| Formula | Symmetry | Case | Method | Remark | Result | experiment |
|---|---|---|---|---|---|---|
| Sc2Ru2Al | Immm | +1.6% biaxial strain in the (001) plane | r2SCAN meta-GGA | - | density of states within about 0.2 eV of the Fermi energy 0.588 states/eV per atom; strain energy per atom 7.256 meV/atom; average in-plane stress (σ_xx + σ_yy)/2 (tensile > 0) 4.107 GPa | - |
| BeMgZn2S4 | P-42m | -0.5% biaxial strain in the (100) plane | MS2 | - | calculated minimum direct band gap 3.400 eV | - |
| NaGaSe2 | P-3m1 | on the lattice of NaAlSe2 | BEEF-vdW | - | calculated VBM–CBM gap 0.80 eV | - |
| rock-salt GaN | Fm-3m | - | PET-OMat-S (machine-learned potential) | - | formation energy per atom -0.05 eV/atom | GaN (P63mc): formation enthalpy = -100 kJ/mol |
| NbRuIrCo | Pmmm | +1.6% biaxial strain in the (001) plane | r2SCAN meta-GGA | - | lowest ω_opt(Γ) (< 0 if imaginary) 134.7 1/cm | - |
| RbNaLi2Te2 | P4mm | - | r2SCAN meta-GGA | doubtful | reciprocal of the direction-averaged inverse hole effective mass 0.818 m0 | - |
| BaRuAs | P4/nmm | +2% biaxial strain in the (001) plane, other dimensions held | HSE06 hybrid DFT | - | density of states within about 0.2 eV of the Fermi energy 0.516 states/eV per atom; strain energy per atom 10.46 meV/atom; average in-plane stress (σ_xx + σ_yy)/2 (tensile > 0) 2.775 GPa | - |
| Li3PSe3S | Cm | - | DFT (PBEsol) | - | bulk modulus B_0 30 GPa | - |
| AlGaNP | P1 | - | BEEF-vdW | - | volume per atom 15.8 Å3/atom | - |
| Ta3Ir5 | Amm2 | at 3 GPa | r2SCAN meta-GGA | - | density of states within about 0.2 eV of the Fermi energy 0.503 states/eV per atom | - |
| HfTi3Ge2C6 | P3m1 | - | OFR2 | - | calculated minimum direct band gap 1.035 eV | - |
| LaHBr2 | R3m | - | rVV10 | without LO-TO splitting | highest phonon wavenumber at q = 0 (without LO–TO splitting) 997 1/cm | - |
| Ti3Mn2Fe | P4/mmm | - | r2SCAN meta-GGA | doubtful | volume per atom 13.6 Å3/atom | - |
| 2H-gold | - | +1% uniaxial strain along [11-20], other dimensions held | r2SCAN+D3(BJ) | doubtful: the k-mesh, or the interpolation on it, may be too coarse | strain energy per atom 1.316 meV/atom; applied uniaxial stress (σ > 0 for tension) 2.381 GPa | - |
| In3Ga3Al2P8 | R3m | - | HSE06 hybrid DFT | - | calculated minimum direct band gap 1.781 eV | - |
| Ag2TeI6 | R-3 | - | optB88-vdW | - | volume per atom 37.5 Å3/atom | - |
| ZrAgGa2 | P4/mmm | - | optB86b-vdW | - | calculated VBM–CBM gap 0.00 eV | - |
| L12 trinickel aluminide | - | - | DFT-LDA | - | net magnetization 0.09 μB/atom | saturation moment per atom = 0.0563 μB (magnetization measurement) |
| AgAuIn2 | Amm2 | on the lattice of AgZnIn2 | DFT (PBEsol) | doubtful | average electron speed at the Fermi level 11.37 10⁵ m/s | - |
| MnZnSn2O6 | R3 | - | DFT (PBEsol) | - | elastic constant C13 99.98 GPa; elastic constant C33 196.3 GPa; elastic constant C44 26.23 GPa; maximum site-projected spin moment 4.180 μB; Poisson's ratio (Hill) 0.378; polycrystalline longitudinal elastic wave velocity v_l 5.743 km s⁻¹ | - |
| Zn2SSe | P3m1 | - | HSE06 hybrid DFT | - | calculated VBM–CBM gap 2.68 eV | - |
| Nb10CoIr | C2/m | - | DFT (PBEsol) | - | volume per atom 16.5 Å3/atom | - |
| Mn2InGa | P4/mmm | - | HSE06 hybrid DFT | - | formation energy per atom -0.06 eV/atom | - |
| Ge2C | I-4m2 | - | r2SCAN meta-GGA | - | volume per atom 15.1 Å3/atom | - |
| TiPt2S2Se4 | P3m1 | - | r2SCAN+D3(BJ) | - | cell parameter a 3.619 Å; unit-cell edge length c 16.42 Å; density ρ 7.292 g/cm3; mean distance to the closest neighbouring atom 2.473 Å; minimum first-shell coordination distance d_min of Ti 2.447 Å; maximum first-shell Ti–neighbour separation r_max 2.590 Å | - |
| Lu2BiAsO8 | C2 | +1.2% biaxial strain in the (001) plane | r2SCAN meta-GGA | - | directionally averaged long-wavelength refractive index 2.147 | - |
| WTaRuNi | Pmmm | on the lattice of WMoRuNi | r2SCAN meta-GGA | - | calculated VBM–CBM gap 0.00 eV | - |
| Ga2AlN2Sb | Cm | - | HSE06 hybrid DFT | - | density of states within about 0.2 eV of the Fermi energy 0.163 states/eV per atom | - |
| TaNb3C2N2 | P3m1 | - | r2SCAN meta-GGA | - | formation energy per atom -0.82 eV/atom | - |
| BaCaAu2Ag2 | P-3m1 | at 4 GPa | DFT (PBEsol) | - | volume per atom 23.1 Å3/atom | - |
| BaGa | R-3m | +1.5% uniaxial strain along [11-20] | HISS | - | volume per atom 40.0 Å3/atom | - |
| Zn2STe | P-4m2 | - | r2SCAN meta-GGA | - | formation energy per atom -0.71 eV/atom | - |